DFT results

WC predicts that L11 PtCu (R-3m) has a density of states within about 0.4 eV of the Fermi energy of 0.511 states/eV per atom.

AM05 gives an Au atom occupying a Mg lattice site (site 3 of 3) in Mg2ZnO3 (P-6m2) (1 in 16) a net μ_spin per cell of 1 μ_B and a maximum local spin moment of 0.428 μ_B.

PBE gives the WMo2 (100) surface (Fmmm) (4.7 Å film) (remark: doubtful: it includes the strain energy of another functional's geometry) a γ_surf of 3.59 J m⁻².

HSE06 gives a sheet of α-GeSe (Pnma) (3 layers) an ionization potential (IP) of 4.81 eV. Experiment gives GeSe (orthorhombic layered, Pnma) an ionisation energy of 5.48 eV (XPS).

WC gives the (100) surface of GaPO4 (I-4) (7.4 Å film) an ionization potential (IP) of 8.53 eV.

HSE06@PBE gives HfZrSn2O8 (I-4) a calculated band-gap energy of 4.61 eV.

r²SCAN predicts that a Hf atom occupying an Y lattice site in yttrium hexaboride (Pm-3m) (1 in 8) has a density of states within about 0.4 eV of the Fermi energy of 0.119 states/eV per atom.

PBEsol gives a neutral Al vacancy (site 5 of 5) in NbMoAl10 (P312) (36-atom cell) a density of states within about 0.4 eV of the Fermi energy of 0.514 states/eV per atom.

PET-OMAD-S (machine-learned potential) predicts that a neutral Pb-site vacancy in Pb2SSe (R-3m) (28-atom cell, from the pure elements) has a formation enthalpy of 1.76 eV.

r²SCAN predicts that zinc-blende gallium phosphide has a longitudinal sound speed in the polycrystalline material of 6.376 km s⁻¹, a transverse wave speed cT in a polycrystalline solid of 3.713 km s⁻¹ and an elastic Debye temperature θD of 447.7 K. Experimentally, GaP (F-43m) has a longitudinal speed of sound of 6.3 km/s, a transverse speed of sound of 3.75 km/s and a Debye temperature of 445 K (cubic, 300 K).

revPBE+D3(BJ) gives the (110) surface of chalcopyrite MgSiAs2 (I-42d) (8.4 Å film) (remark: doubtful: it includes the strain energy of another functional's geometry) a γ_surf of 0.98 J m⁻².

PET-MAD-S 1.6 (machine-learned potential) gives an In atom occupying a Sn lattice site (site 1 of 2) in Sn2GeSiO8 (Imm2) (1 in 8) a substitution energy E_sub of 1.81 eV.